First-principles data

- Pt4NiAl2Co3 (space group Amm2): r2SCAN+rVV10 volume per atom 13 A^3/atom
- Hf2Pt3 (space group I4/mmm): r2SCAN+D3(BJ) volume per atom 17 A^3/atom
- AsS (space group C2/m): HSE06+D3(BJ) volume per atom 22 A^3/atom; vs experimental value: AsS (P21/c): volume = 24.95 Å³/atom (293 K, diffraction)
- Zr2PtGeSi (space group C2/m): PET-OMat-S (machine-learned potential) volume per atom 18 A^3/atom
- Ag2CuVTe4 (space group P-42m): DFT-PBEsol volume per atom 28 A^3/atom
- V3Te (space group Pm-3n): PET-OMat-S (machine-learned potential) volume per atom 15 A^3/atom
- stishovite (SiO2) (space group P42/mnm): DFT-r2SCAN volume per atom 8 A^3/atom; vs experimental value: volume = 7.75 Å³/atom (diffraction)
- Zr2PdAl2 (space group P4/mbm): DFT-PBEsol volume per atom 18 A^3/atom
- RbHg2ScTe4 (space group I222): DFT-HSE06 volume per atom 41 A^3/atom
- Au2ZnGa2 (space group P-3m1): PET-OMat-S (machine-learned potential) volume per atom 19 A^3/atom
- CaSiSeO6 (space group P312): DFT-r2SCAN volume per atom 11 A^3/atom
- NiSeS (space group P213): DFT-PBEsol volume per atom 15 A^3/atom